With revTPSS, we obtain for KTlCdSnTe4 (I222) a volume per atom of 33.0 Å³ per atom.
With rev-vdW-DF2, we obtain for MoSn2SSe5 (P3m1) a volume per atom of 23.7 Å³ per atom.
Calculations on C5H3BrOS (P21/c) with SevenNet-l3i5+D3(BJ) (machine-learned potential) yield a volume per atom of 13.8 Å³ per atom. In the lab, it shows a volume of 13.64 Å³/atom (100 K, diffraction).
With DFT (LDA), we obtain for MgLa2SiO6 (R-3) a volume per atom of 10.7 Å³ per atom.
With EAM (force field), we obtain for Co7Ni2Cu (P3m1) (at 12 GPa) a volume per atom of 10.5 Å³ per atom.
Calculations on ordered GeSe0.75Te0.25 (Pm) (+0.8% axial strain in the [010] direction) with optPBE-vdW yield a volume per atom of 26.7 Å³ per atom.
Calculations on Cs3VTe4 (I-43m) with DFT-PBEsol yield a volume per atom of 44.8 Å³ per atom.
Calculations on Fe3Ni7 (C2/m) ((001) plane strained biaxially by +1.5%) with MEAM (force field) yield a volume per atom of 11.5 Å³ per atom.
With hybrid DFT (HSE06), we obtain for Sr4CaHg (P4/mmm) a volume per atom of 46.2 Å³ per atom.
With DFT (r2SCAN), we obtain for Ga2SSeTe (Cm) a volume per atom of 26.6 Å³ per atom.
Calculations on TlOI (Pmmn) with HSE06+D3(BJ) yield a volume per atom of 24.6 Å³ per atom.
Calculations on Ta2Pt2GeSi (Pmc21) with hybrid DFT (HSE06) yield a volume per atom of 15.4 Å³ per atom.